DFT results

In2Te3 in Imm2 by DFT-r2SCAN -> formation enthalpy -0.45 eV atom⁻¹ [experiment: In2Te3 (F-43m): formation enthalpy -0.3974 eV/atom]
NaMgSb in F$\bar{4}$3m by DFT-r2SCAN -> formation enthalpy -0.59 eV atom⁻¹
Lu$_{3}$Ga$_{2}$B$_{3}$O$_{12}$ in Ia$\bar{3}$d by PBE0 -> formation enthalpy -2.77 eV atom⁻¹
Y6NiTe2 in P-62m by DFT-PBE -> formation enthalpy -0.72 eV atom⁻¹
K$_{3}$CuO$_{2}$ in Ibam by r²SCAN+rVV10 -> formation enthalpy -1.14 eV atom⁻¹
Li$_{3}$MoBr$_{6}$ in P$\bar{6}$2m by DFT-r2SCAN -> formation enthalpy -1.34 eV atom⁻¹
ThBe$_{2}$Ge$_{2}$ in P4/nmm by DFT-r2SCAN -> formation enthalpy -0.30 eV atom⁻¹
MgRhBe in Pnma by DFT-PBE -> formation enthalpy -0.40 eV atom⁻¹
MgRh$_{3}$ in I4/mmm by DFT-r2SCAN -> formation enthalpy -0.23 eV atom⁻¹
Li2RaSi2 in I4/mmm by DFT-r2SCAN -> formation enthalpy -0.27 eV atom⁻¹
sodium aluminum tetrafluoride in Cmcm by r²SCAN+rVV10 -> formation enthalpy -3.57 eV atom⁻¹
LuSiB in P$\bar{6}$m2 by DFT-r2SCAN -> formation enthalpy -0.68 eV atom⁻¹
V$_{3}$AuC in Pm$\bar{3}$m by DFT-r2SCAN -> formation enthalpy -0.38 eV atom⁻¹
Rb2TcOBr4 in P4/mmm by r²SCAN+rVV10 -> formation enthalpy -1.46 eV atom⁻¹
Cs$_{2}$NaInH$_{6}$ in Fm$\bar{3}$m by r²SCANh -> formation enthalpy -0.22 eV atom⁻¹
PbSnMo$_{2}$S$_{6}$ in P2 by r²SCAN+rVV10 -> formation enthalpy -0.80 eV atom⁻¹
KZn2(BO3)Cl2 in R32 by DFT-r2SCAN -> formation enthalpy -2.04 eV atom⁻¹
RbMnF4 in P21/c by DFT-r2SCAN -> formation enthalpy -3.00 eV atom⁻¹
Y$_{3}$IrAl$_{3}$Si$_{2}$ in P$\bar{6}$2m by DFT-PBE -> formation enthalpy -0.87 eV atom⁻¹
Hg$_{3}$S$_{2}$ in C2/c by HSE06+D3 -> formation enthalpy -0.17 eV atom⁻¹
Ag$_{2}$FeBr$_{4}$ in Pmn2$_{1}$ by r²SCAN+U+rVV10 -> formation enthalpy -0.54 eV atom⁻¹
beryllium difluoride in P$\bar{4}$m2 by DFT-PBE -> formation enthalpy -3.24 eV atom⁻¹ [experiment: BeF2 (P3121): formation enthalpy -1027 kJ/mol (298 K, Kubaschewski thermochemical tables)]
LaLuSe3 in Pnma, no spin by r²SCAN+rVV10 -> formation enthalpy -2.23 eV atom⁻¹
Ca3La2O6 in C2/m by DFT-r2SCAN -> formation enthalpy -3.29 eV atom⁻¹